{"formula": "TiPdSi2", "sg": "#11", "xc": "PBEsol", "density of states within about 0.2 eV of the Fermi energy [states/eV per atom]": 0.341}
{"formula": "bcc Mo(001) surface", "case": "9.5 Å thick layer", "xc": "PET-OMat-S (machine-learned potential)", "surface formation energy [J m⁻²]": 3.14, "experiment": "Mo (Im-3m): mean surface energy = 1.96 J/m² (at melting point)"}
{"formula": "ordered GeS0.25Se0.75", "sg": "#26", "xc": "LDA", "hole conductivity effective mass (directional harmonic mean) [m₀]": 0.310}
{"formula": "MnCrFe8B4Si2", "sg": "I4/m", "xc": "PBE", "density of states within about 0.4 eV of the Fermi energy [states/eV per atom]": 0.895, "spin polarization ratio near the Fermi energy [%]": -16.19, "highest spin magnetic moment among all atomic sites [μ_B]": 1.954}
{"formula": "ordered Ga0.4Al0.6As0.2Sb0.8", "sg": "#160", "xc": "PBEsol+D3", "hole conductivity effective mass (directional harmonic mean) [m₀]": 0.114}
{"formula": "YCoGa5", "sg": "#123", "case": "neutral Co-on-Ga antisite defect (12-fold site), 28-atom cell, μ_i = μ_i(pure element)", "xc": "PET-OMat-S (machine-learned potential)", "defect formation enthalpy ΔH_f [eV]": 0.50}
{"formula": "ordered In0.5Ga0.5N(11-20) surface", "sg": "#160", "case": "10.2 Å thick layer", "xc": "PW91", "remark": "doubtful: it includes the strain energy of another functional's geometry", "surface formation energy [J m⁻²]": 1.28}
{"formula": "Hf3VO8", "sg": "C2/m", "xc": "PBEsol", "D_calc [g cm⁻³]": 8.437, "average nearest-neighbour interatomic distance [angstrom]": 1.989, "a-axis length [angstrom]": 9.439, "b [angstrom]": 6.268, "length of lattice vector c [angstrom]": 4.753, "cell angle beta (conventional cell) [°]": 90.20}
{"formula": "t-HfO2(100) surface", "case": "7.1 Å thick layer", "xc": "vdW-DF-cx", "valence band maximum below the vacuum level [eV]": 5.82}
{"formula": "orthorhombic NiGe", "sg": "#62", "xc": "PBE", "density of states within about 0.2 eV of the Fermi energy [states/eV per atom]": 0.289}
{"formula": "RuNiAl2", "sg": "#123", "xc": "PET-OMat-S (machine-learned potential)", "E_form [eV atom⁻¹]": -0.69}
{"formula": "D023 HfAl3", "sg": "#139", "case": "Nb-on-Hf substitution, doped with 12.5% niobium", "xc": "r2SCAN", "density of states within about 0.4 eV of the Fermi energy [states/eV per atom]": 0.271}
{"formula": "YNbO4", "sg": "#44", "xc": "r2SCAN", "atomic volume [A^3/atom]": 21.9, "experiment": "YNbO4 (C2/c): volume = 12.36 Å³/atom (diffraction)"}
{"formula": "Ti2Pt2GeSi", "sg": "R3m", "xc": "PBE", "remark": "doubtful: it includes the strain energy of another functional's geometry", "E_form [eV atom⁻¹]": -0.91}
{"formula": "Mg2Zn3O5", "sg": "R3m", "case": "N substituting for O (site 2 of 5), 1 in 15", "xc": "PBE", "remark": "doubtful: the moment doesn't fit the electron count, so bands are partly filled on this k-mesh", "M_tot per cell [μ_B]": 0.851, "highest spin magnetic moment among all atomic sites [μ_B]": 0.296}
{"formula": "ordered Si1.5Ge0.5C", "sg": "#5", "xc": "SevenNet-0 (machine-learned potential)", "compression modulus [GPa]": 144}
{"formula": "ordered Ga0.5Al0.5P(11-20) surface", "sg": "#160", "case": "5.8 Å thick layer", "xc": "PBE", "valence band maximum below the vacuum level [eV]": 5.47}
{"formula": "GeSb2Se4", "sg": "#160", "xc": "LAK", "remark": "doubtful: it includes the strain energy of another functional's geometry", "E_form [eV atom⁻¹]": -0.11}
{"formula": "MgBeO2", "sg": "Cm", "xc": "MACE-MPA-0 (machine-learned potential)", "E_form [eV atom⁻¹]": -2.68}
{"formula": "LaY2LuO6", "sg": "#156", "case": "Sn-on-Lu substitution, site fraction 1/4", "xc": "PBEsol", "a-axis length [angstrom]": 3.699, "length of lattice vector c [angstrom]": 11.67, "average of the 7 shortest interatomic distances from the doping site [angstrom]": 2.412, "change in cell volume per atom [%]": 0.613}
{"formula": "YSc2N3(010) surface", "sg": "#71", "case": "9.4 Å thick layer", "xc": "SevenNet-0 (machine-learned potential)", "surface formation energy [J m⁻²]": 1.11}
{"formula": "Nb2Co2NiPtSi4", "sg": "#21", "xc": "PBE", "remark": "doubtful: it includes the strain energy of another functional's geometry", "E_form [eV atom⁻¹]": -0.49}
{"formula": "PdSn4", "sg": "#68", "xc": "BLYP", "E_form [eV atom⁻¹]": -0.05, "experiment": "formation enthalpy = -135 kJ/mol"}
{"formula": "rock-salt PbSe", "sg": "Fm-3m", "case": "(110) surface, 11.0 Å film", "xc": "rVV10", "remark": "doubtful: it includes the strain energy of another functional's geometry", "surface formation energy [J m⁻²]": 0.64}
{"formula": "ordered Sn0.5Si0.5", "sg": "#119", "xc": "GFN1-xTB (tight binding)", "atomic volume [A^3/atom]": 27.1}
{"formula": "MnZn(110) surface", "sg": "#221", "case": "12.5 Å thick layer", "xc": "PBEsol", "density of states within about 0.2 eV of the Fermi energy [states/eV per atom]": 0.758, "spin polarization ratio near the Fermi energy [%]": -53.85, "highest spin magnetic moment among all atomic sites [μ_B]": 3.346}
{"formula": "Bi3SbSeTe5(010) surface", "sg": "#8", "case": "4.3 Å thick layer", "xc": "LAK", "valence band maximum below the vacuum level [eV]": 4.70}
{"formula": "Zn6MoWN8", "sg": "Pm", "xc": "PBEsol", "E_form [eV atom⁻¹]": -0.30}
{"formula": "Al2Cu", "sg": "Immm", "xc": "PBEsol", "density of states within about 0.2 eV of the Fermi energy [states/eV per atom]": 0.357}
{"formula": "ordered V2Mo0.5W0.5O8", "sg": "#5", "xc": "HSE06", "calculated electronic band gap [eV]": 2.11}
{"formula": "Y2GeMoS8", "sg": "#119", "xc": "SevenNet-0 (machine-learned potential)", "atomic volume [A^3/atom]": 25.3}
{"formula": "ordered Mg0.5Cd0.5S0.5Se0.5(11-20) surface", "sg": "#156", "case": "8.3 Å thick layer", "xc": "RPBE+D3", "valence band maximum below the vacuum level [eV]": 6.02}